With rVV10, we obtain for tetragonal Mg2STe in I-42d a calculated lowest direct bandgap of 2.335 eV.

Calculations on monoclinic Ag2SiSe3 in P2_1/c (-3.6% uniaxial deformation along [010], cell otherwise fixed) with DFT-r2SCAN yield a calculated lowest direct bandgap of 1.318 eV.

Calculations on monoclinic strontium orthoplumbate (Sr2PbO4) in P2_1/m (keeping the Sr2GeO4 lattice) with revPBE0 yield a calculated lowest direct bandgap of 4.253 eV. As measured, unstrained Sr2PbO4 (orthorhombic Pbam) has a band gap of 1.75 eV (powder, 300 K, UV-Vis diffuse reflectance).

With SOGGA11-X, we obtain for HfSiGe2O8 in C2/m a calculated lowest direct bandgap of 6.616 eV.

Calculations on Cs2TiF6 in Fm-3m with SCAN yield a calculated lowest direct bandgap of 5.608 eV.

With HISS, we obtain for monoclinic InScGaAl2N5 in Cm a calculated lowest direct bandgap of 3.934 eV.

With SCAN, we obtain for tetragonal RbAuC2 in P4/mmm (keeping the KAuC2 lattice) a calculated lowest direct bandgap of 2.275 eV.

Calculations on rhombohedral SnBi2Se2Te2 in R3m ((0001) plane strained biaxially by +0.8%) with DFT-HSE06 (remark: doubtful: the k-points may have missed a band edge, or a crossing of bands) yield a calculated lowest direct bandgap of 0.198 eV.

With DFT (LDA), we obtain for hexagonal InAl3Se4 in P6_3mc (keeping the InAl3Te4 lattice) a calculated lowest direct bandgap of 0.497 eV.

Calculations on trigonal ScInAlN3 in P3m1 (+2% equibiaxial strain in (0001), other strain components zero) with QSGW yield a calculated lowest direct bandgap of 3.802 eV.

With HSE06+D3, we obtain for cubic methane (CH4) in I-43m a calculated lowest direct bandgap of 9.450 eV.

Calculations on monoclinic potassium thiotellurite (K2TeS3) in Cc (keeping the Ag2TeS3 lattice) with DFT-HSE06 yield a calculated lowest direct bandgap of 2.209 eV.

Calculations on trigonal InAl3P3Sb in P3m1 (keeping the InGa3P3Sb lattice) with DFT-HSE06 yield a calculated lowest direct bandgap of 1.059 eV.

With r²SCAN+rVV10, we obtain for tetragonal SrLa2S2F4 in I4/mmm ((001) plane strained biaxially by +0.5%) a calculated lowest direct bandgap of 2.217 eV.

With vdW-DF-C09, we obtain for orthorhombic Ga2Sc2BN5 in Imm2 (keeping the Ga2Al2BN5 lattice) a calculated lowest direct bandgap of 2.102 eV.

Calculations on monoclinic BaZn2Pb3S6 in C2/m with RS-DDH yield a calculated lowest direct bandgap of 1.544 eV.

Calculations on wurtzite gallium nitride in P6_3mc ((10-10) plane strained biaxially by +2%) with PBE0 yield a calculated lowest direct bandgap of 3.559 eV, a total energy per atom referenced to zero strain of 11.26 meV per atom and a direction-averaged in-plane stress σip (positive for tension) of 7.825 GPa. Measurements on unstrained GaN (2H, P63mc) find a band gap of 3.4 eV.

Calculations on rhombohedral Na4ZnAs2 in R-3m with DFT-PBEsol yield a calculated lowest direct bandgap of 0.686 eV.

Calculations on LiCa2PO in P4/mmm with CAM-B3LYP yield a calculated lowest direct bandgap of 3.991 eV.

With HISS+SOC, we obtain for monoclinic CaLaZnSbO6 in Cm a calculated lowest direct bandgap of 5.570 eV, a VRH shear modulus G of 59.87 GPa, a Young's modulus E in the Hill approximation of 159.7 GPa, a νH of 0.333, a longitudinal wave speed cL in a polycrystal of 6.188 km s⁻¹ and a speed of sound (shear waves, polycrystal) of 3.094 km s⁻¹.

With r²SCAN+rVV10, we obtain for rhombohedral aluminum monotelluride (AlTe) in R-3m ((0001) plane strained biaxially by +0.75%) a calculated lowest direct bandgap of 1.781 eV.

Calculations on orthorhombic gallium monoxide (GaO) in Immm (P = 8 GPa) with DFT-HSE06 yield a calculated lowest direct bandgap of 3.689 eV.

Calculations on Sr4TeSe3 in R-3m with DFT-r2SCAN yield a calculated lowest direct bandgap of 2.751 eV.

Calculations on Mg2Zn2S3Se in Pm (-1.6% uniaxial strain along [010]) with r²SCAN-L yield a calculated lowest direct bandgap of 2.578 eV.

With DFT-HSE06, we obtain for orthorhombic Cs2Y2MgZnSe6 in Amm2 a calculated lowest direct bandgap of 3.330 eV.

With DFT-HSE06, we obtain for orthorhombic zinc germanate (Zn2GeO4) in Imma (keeping the Zn2SiO4 lattice) a calculated lowest direct bandgap of 3.336 eV. Experiment gives unstrained Zn2GeO4 (R-3) a band gap of 4.4 eV (powder, diffuse reflectance).

With DFT-HSE06, we obtain for Mg2Zn2S3Te in R3m a calculated lowest direct bandgap of 1.244 eV.

Calculations on Rb2TeS2 in Cmc21 (+2% biaxial strain in the (001) plane) with DFT (LDA) yield a calculated lowest direct bandgap of 1.000 eV.

Calculations on LiHfIrGe in F-43m with DFT-r2SCAN yield a calculated lowest direct bandgap of 1.841 eV.

Calculations on zinc-blende aluminum arsenide with DFT-HSE06 yield a calculated lowest direct bandgap of 2.880 eV. As measured, AlAs (F-43m) has a smallest direct gap of 2.9 eV (zinc blende, photoresponse of surface barrier contact).

Calculations on tetragonal KAlS2 in I-4m2 with OFR2 yield a calculated lowest direct bandgap of 3.041 eV.

With HSE06+D3(BJ), we obtain for monoclinic PoCl in C2/m ((001) plane strained biaxially by +1.5%) a calculated lowest direct bandgap of 0.989 eV.